First-principles data

S1 Ti3 (Cmcm, no. 63) by DFT (LDA) => formation energy -1.1 eV per atom
ordered Mg0.25Cd0.25Zn0.5Se (I-42m, no. 121) by PET-MAD-S 1.6+D3(BJ) (machine-learned potential) => elastic constant C44 29.70 GPa, Poisson's ratio (Hill average) 0.328, longitudinal speed of sound in a polycrystal 4.156 km/s, transverse speed of sound in a polycrystal 2.100 km/s, elastic Debye temperature 241.1 K
Ga3 N2 P1 (I-4m2, no. 119) by HISS => computed band gap 1.2 eV
half-Heusler LuNiSb (F-43m, no. 216), at 12 gigapascals by PET-OMAD-S (machine-learned potential) => volume 18 Å³ per atom; vs experimental value: LuNiSb (F-43m) at ambient pressure: volume = 20.04 Å³/atom (diffraction)
Ba2AuN (R-3m) by HLE16 => mean electronic relative permittivity 6.926, long-wavelength refractive index (mean over directions) 2.632
As1 Ge5 Ta3 (C2, no. 5) by optPBE-vdW => density of states within about 0.2 eV of the Fermi level 0.358 states/eV per atom
defect chalcopyrite CdIn2Te4 (I-4), at 1 GPa by PET-MAD-S 1.6 (machine-learned potential) => mean lattice thermal conductivity at 300 K 2.880 W/(m K), lattice thermal conductivity across the c axis at 300 K 2.763 W/(m K), lattice thermal conductivity along the c axis at 300 K 3.114 W/(m K), mean lattice thermal conductivity at 300 K with a single isotope of each element 2.916 W/(m K); vs experimental value: CdIn2Te4 (I-4) at ambient pressure: thermal conductivity = 1.2 W/(m K) (300 K)
Ni1 Ru1 Sc2 (P4/mmm, no. 123), at 20 gigapascals by DFT-r2SCAN => change in volume -11.19 %
C5 Ge11 (P3m1, no. 156) by DFT-PBEsol => density of states within about 0.4 eV of the Fermi level 0.189 states/eV per atom
Ag1 Au3 Ta4 Zr4 (I4mm, no. 107) by DFT (LDA) => density of states within about 0.4 eV of the Fermi level 0.831 states/eV per atom
Ga4 Ir3 Pt1 (P4/mmm, no. 123) by DFT (LDA) (remark: doubtful: it includes the strain energy of another functional's geometry) => formation energy -0.4 eV per atom
Au1 Mg1 Zn1 Zr1 (F-43m, no. 216), cell parameters taken from MgZrAuAg by LDA (VWN)+SOC => density of states within about 0.2 eV of the Fermi level 0.424 states/eV per atom, mean Fermi velocity 5.519 10⁵ m/s
Ni1 Pt1 Rh1 W1 (I-4m2, no. 119) by DFT-PBEsol => elastic Debye temperature 407.2 K
Li7 O6 Ta1 (R3, no. 146), under biaxial strain of -1.2% in the (0001) plane by DFT-r2SCAN => strain normal to the (0001) plane 0.833 %
Pt5 Ti1 (Cmmm, no. 65) by rev-vdW-DF2 => density of states within about 0.2 eV of the Fermi level 0.833 states/eV per atom
K2NiF4-type Rb2MgF4 (I4/mmm), +3% uniaxial strain along [100], other dimensions held by MACE-MPA-0 (machine-learned potential) => lowest optical phonon at the zone centre (negative if imaginary) 72.13 cm⁻¹
Rh1 V1 (P2/m, no. 10), under biaxial strain of +1% in the (001) plane by DFT-PBEsol => lowest optical phonon at the zone centre (negative if imaginary) 115.9 cm⁻¹
B1 Ga2 In1 N4 (Pm, no. 6) by DFT-r2SCAN => computed smallest direct gap 1.377 eV
Mo1 Pt1 (Pmma, no. 51), shear strain of +3.6% between the [010] and [001] directions by LDA (VWN) => density of states within about 0.2 eV of the Fermi level 0.746 states/eV per atom, mean Fermi velocity 3.685 10⁵ m/s
Sr3Sc4O9 (R-3) by DFT-r2SCAN => volume 14 Å³ per atom
Hf2V2CN3 (Cmmm) by DFT-r2SCAN => phonon-limited resistivity at 300 K 43 μΩ cm
Mg2ZrN2 (P-3m1) by PET-OMAD-S (machine-learned potential) (remark: without LO-TO splitting) => highest zone-center phonon 454 cm⁻¹
Ca1 Cl6 Rb1 Sb1 (P312, no. 149) by DFT (LDA) (remark: doubtful: it relaxed to a cell whose proportions differ from the given one's by over 8%) => electron effective mass 0.91 electron masses
Al3 Cu2 Ni1 (P-3m1, no. 164) by DFT-r2SCAN => resistivity from phonons at 300 K (in the basal plane) 6.083 μΩ cm, resistivity from phonons at 300 K (along c) 6.657 μΩ cm, electron-phonon coupling constant λ 0.229, electrons' mean free path at 300 K 23.25 nm